Simulation summary

According to DFT-HSE06, the (11-20) facet of CsAcS2 (R-3m) (slab thickness = 6.6 Å) has a calculated energy gap of 2.6 eV.

At the DFT-r2SCAN level, a sheet of HfSSe (C2/m) (1 layer) shows a calculated lowest direct bandgap of 1.131 eV.

According to DFT-HSE06, Mo3Ru2Ni (P-6m2) has a calculated energy gap of 0.0 eV.

According to DFT-HSE06, a neutral vacant P site (Va_P) in KPO2F2 (Pnma) (24-atom cell, μ_i = μ_i(pure element)) has a formation energy of 10.7 eV.

According to r2SCAN+rVV10, YNi4Cu8 (C2/m) has an electronic DOS in a window of about ±0.4 eV centered on the Fermi energy of 0.582 states/eV per atom.

At the vdW-DF-cx level, Bi substituting for S in Sn3Ge2S2Se8 (P-3m1) (1 in 6) (remark: doubtful: it includes the strain energy of another functional's geometry) shows a substitution energy E_sub of 1.9 eV.

In experiments on bulk UPt3 (P63/mmc), the band gap is 0 eV (a metal, no gap). According to DFT-PBEsol, the (0001) surface of UPt3 (P63/mmc) (5.0 Å film) has a calculated energy gap of 0.0 eV.

At the DFT-r2SCAN level, Mg6SiCTe2 (Fm-3m) (remark: doubtful: the cell and its end members may not have kept one structure) shows an alloy formation enthalpy from the Pm-3m parent compounds Mg3CTe and Mg3SiTe of -28.15 meV atom⁻¹.

According to r2SCAN+D3(BJ), substitutional Ge on the Ta site (Ge_Ta) in 1T-TaS2 (P-3m1) (on 1 of 9 sublattice sites) has an electronic DOS in a window of about ±0.4 eV centered on the Fermi energy of 0.381 states/eV per atom.

According to DFT (LDA), a neutral As vacancy (site 2 of 2) in YScAs2O8 (I-4m2) (36-atom cell, from the pure elements) (remark: doubtful: it includes the strain energy of another functional's geometry) has a formation energy of 8.1 eV.

According to DFT-HSE06, Sr2AgGa (P4/mmm) (remark: doubtful) has an average v_F of 5.872 10⁵ m/s.

At the DFT-PBEsol level, CaYAgAl (F-43m) shows an electronic DOS in a window of about ±0.4 eV centered on the Fermi energy of 0.593 states/eV per atom.

According to DFT-r2SCAN, ZnTiF6 (P-31c) has a calculated widest band gap in the vicinity of the Fermi level of 4.622 eV and a calculated electronic gap between occupied and empty levels of 4.622 eV.

At the DFT-HSE06 level, Pb7SSe5Te (Cm) shows a calculated widest band gap in the vicinity of the Fermi level of 0.812 eV and a calculated electronic gap between occupied and empty levels of 0.812 eV.

According to DFT-PBEsol, FrRbMnF6 (F-43m) has a total magnetic moment per atom of 0.3 μB per atom.

According to MEAM (force field), the (001) surface of CrCo2 (Cmcm) (3.9 Å film) has a surface energy per unit area of 1.8 J/m^2.

According to DFT-PBEsol, substitutional Al on the C site (Al_C) (site 1 of 3) in Cu2C3S3 (P-1) (on 1 of 12 sublattice sites) has a substitution energy E_sub of 0.5 eV.

According to DFT-r2SCAN, Y2Zn3Ge (Fmmm) has a cell parameter a of 7.394 Å, a b lattice parameter of 8.638 Å and a c-axis lattice parameter of 14.94 Å.

According to DFT-PBEsol, a neutral vacant Au site (Va_Au) (site 2 of 2) in Au2Ag (Pnma) (cell size N_atoms = 24) has an electronic DOS in a window of about ±0.4 eV centered on the Fermi energy of 0.268 states/eV per atom.

At the DFT-PBEsol level, Rb3RhF6 (P-3m1) shows a C44 of 5.94 GPa, a highest zone-center phonon frequency of the computed cell of 513.9 cm^-1, an isotropic Poisson ratio (VRH) of 0.237, a speed of sound (longitudinal, polycrystalline) of 2.594 km s⁻¹, a polycrystalline transverse sound velocity of 1.523 km s⁻¹ and an elastic-constant Debye temperature T_D of 179.4 K.

At the rev-vdW-DF2 level, ScAlCl6 (R3) shows a ΔH_f of -2.0 eV/atom.

According to DFT-PBEsol, a (001) film of NaP (about 10 Å thick, with cesium in place of the outermost sodium) has a calculated lowest direct bandgap of 0.579 eV.

At the DFT-PBEsol level, Sb substituting for Te in CsAcTe2 (R-3m) (7.14% Sb) shows a calculated widest band gap in the vicinity of the Fermi level of 1.322 eV and a calculated electronic gap between occupied and empty levels of 0.000 eV.

According to DFT-PBEsol, Sc6SiSe5 (C2/m) has an average volume per atom of 20 A^3/atom.

According to rev-vdW-DF2, LiH3SO (C2/m) has a ΔH_f of -0.9 eV/atom.

At the HISS level, CaLaNi4Ge2 (P-6m2) shows an electronic DOS in a window of about ±0.4 eV centered on the Fermi energy of 0.448 states/eV per atom.

At the HSEsol level, the (100) facet of Ca2MgPt2 (Immm) (slab thickness = 8.6 Å) shows a WF of 3.2 eV.

At the vdW-DF2 level, the (110) facet of Ti5Pt4Pd (P4/mmm) (slab thickness = 7.9 Å) shows a calculated energy gap of 0.0 eV.

At the DFT-r2SCAN level, La2IrPt3Si4 (P-4m2) shows a cell parameter a of 4.218 Å and a c-axis lattice parameter of 10.11 Å.

At the r2SCAN+D4 level, substitutional N on the O site (N_O) in BaP2O4H4 (Ccce) (on 1 of 16 sublattice sites) shows a total spin magnetic moment of the cell of 1 Bohr magnetons and a max. atomic spin moment m_s of 0.552 Bohr magnetons.

At the rev-vdW-DF2 level, TaNb2Ge2 (P4/mbm) (remark: doubtful: it includes the strain energy of another functional's geometry) shows a ΔH_f of -0.3 eV/atom.

At the DFT-HSE06 level, ordered AgZn2Al0.5Ga0.5Se4 (Amm2) shows a CBM effective mass of 0.13 m_e.